Simulation summary

ideal beta-cristobalite SiO2, pressurized to 1.5 GPa
functional: DFT-HSE06
calculated minimum direct energy gap: 7.085 eV
expt.: SiO2 (P42/mnm) at ambient pressure: optical gap 8.75 eV (single crystal, 290 K, optical absorption threshold)

Al2PAs (space group Pmn2_1), ε_biax = +1.6% in the (001) plane, all other strains zero
functional: DFT-HSE06
calculated minimum direct energy gap: 2.334 eV

BP (space group R-3m)
functional: PBE0@PBE
calculated minimum direct energy gap: 3.954 eV
expt.: BP (F-43m): smallest direct gap 4.25 eV (film, photo- and electroreflectance)

strontium titanium tin oxide (Sr2TiSnO6) (space group I4/m)
functional: PBE0
calculated minimum direct energy gap: 5.371 eV

GeSi3O8 (space group C2/m), ε_biax = +1% in the (100) plane, all other strains zero
functional: DFT-PBE
calculated minimum direct energy gap: 3.257 eV

barium bismuth tantalum oxide (Ba2BiTaO6) (space group Pmm2), +4.5% biaxial strain parallel to (001)
functional: HSE06@PBE
calculated minimum direct energy gap: 2.937 eV
expt.: Ba2BiTaO6 (R-3): band gap 3.2 eV (film, 40 nm, optical absorption)

In3Al3P5As (space group Pmm2)
functional: DFT-r2SCAN
calculated minimum direct energy gap: 1.713 eV

α-Bi2Se3
functional: DFT-HSE06
calculated minimum direct energy gap: 0.577 eV
expt.: band gap 0.28 eV (tetradymite type)

sodium fluoride (NaF) (space group Pm-3m)
functional: HSE06@PBE
calculated minimum direct energy gap: 8.142 eV
expt.: NaF (Fm-3m): band gap 12.0 eV (298 K, approximate value)

Rh2O3(II)-type In2O3, strained +2.25% in shear between [010] and [100]
functional: DFT-PBE
calculated minimum direct energy gap: 0.767 eV
expt.: unstrained In2O3 (cubic, Ia-3): band gap 2.8 eV

Hf3TiO8 (space group P-43m)
functional: DFT-PBEsol
calculated minimum direct energy gap: 3.321 eV

wurtzite MgTe, ε_biax = +1.5% in the (0001) plane, all other strains zero
functional: HSE06@PBE
calculated minimum direct energy gap: 2.948 eV
expt.: unstrained MgTe (β, wurtzite, P63mc): band gap 3.49 eV (direct)

Cd3Zn3SeTe5 (space group Cm)
functional: PBE0@PBE
calculated minimum direct energy gap: 1.828 eV

cadmium mercury beryllium selenide (CdHgBe2Se4) (space group P3m1), lattice fixed to that of CdHgBe2S4
functional: LAK
calculated minimum direct energy gap: 1.658 eV

PbGeSi14 (space group P-42m)
functional: DFT-HSE06
calculated minimum direct energy gap: 0.535 eV

hafnium zirconium titanium sulfide (HfZrTi2S8) (space group P2/m), lattice fixed to that of HfZrTi2Se8
functional: SCAN
calculated minimum direct energy gap: 0.834 eV

In2Ga2PSbAs2 (space group C2), +1.5% uniaxial strain along [010]
functional: DFT-r2SCAN
calculated minimum direct energy gap: 0.158 eV

aluminum tantalum oxide (AlTaO4) (space group P-4m2)
functional: RPBE
calculated minimum direct energy gap: 3.108 eV

calcium cadmium fluoride (CaCdF4) (space group P4/mmm)
functional: rSCAN
calculated minimum direct energy gap: 4.886 eV

yttrium aluminum oxide (YAlO3) (space group R-3c)
functional: WC
calculated minimum direct energy gap: 5.031 eV

B4 MgO, lattice fixed to that of ZnO
functional: DFT-PBEsol
calculated minimum direct energy gap: 3.575 eV
expt.: unstrained MgO (Fm-3m): band gap 7.8 eV

alpha-quartz GeO2 (space group P3_221), uniaxial [1-100] strain of +0.75%
functional: HSE06@PBE
calculated minimum direct energy gap: 5.338 eV
expt.: unstrained GeO2 (hexagonal, quartz type, P3121): band gap 6.6 eV

YScLa2O6 (space group P-3m1)
functional: DFT-PBEsol
calculated minimum direct energy gap: 1.978 eV

tantalum vanadium niobium oxide (Ta2VNbO10) (space group Amm2), pressurized to 5 GPa
functional: PBE0
calculated minimum direct energy gap: 4.201 eV